DFT results

| Formula | Space group | Case | experimental value | Method | Remark | Average volume per atom [Å³ per atom] |
|---|---|---|---|---|---|---|
| Ca4CrO6 | C2/c | - | - | PBE+U | - | 12.7 |
| orthorhombic Pt$_2$Si | Pnma | - | Pt2Si (I4/mmm): volume = 15.49 Å³/atom (diffraction) | SevenNet-l3i5 (machine-learned potential) | - | 15.1 |
| MgGa2P2 | R-3m | - | - | WC | - | 19.5 |
| TiVSi4 | P2/c | -1% uniaxial strain along [100] | - | r2SCAN | - | 13.2 |
| orthorhombic HfZrRu$_2$O$_8$ | C222 | - | - | SevenNet-l3i5 (machine-learned potential) | not the ground state | 13.4 |
| rhombohedral MgMn$_4$O$_8$ | R$\bar{3}$m | - | - | WC | - | 10.4 |
| m-Ni$_4$B$_3$ | - | - | volume = 8.52 Å³/atom (diffraction) | PBE | - | 8.5 |
| rhombohedral CuHFCl | R3m | -1% (0001) biaxial strain | - | PET-MAD-S 1.6+D3(BJ) (machine-learned potential) | - | 16.7 |
| cubic CuAlCr$_4$S$_8$ | F$\bar{4}$3m | P = 8 GPa | - | PBEsol | - | 15.8 |
| BaCuSb | P63/mmc | at 1 GPa | - | r2SCAN | - | 28.7 |
| monoclinic YScSi$_2$O$_7$ | C2 | - | - | PBE | - | 12.4 |
| tetragonal MgAg$_3$ | I4/mmm | - | MgAg3 (Pm-3m): volume = 17.34 Å³/atom (diffraction) | PW91 | - | 17.9 |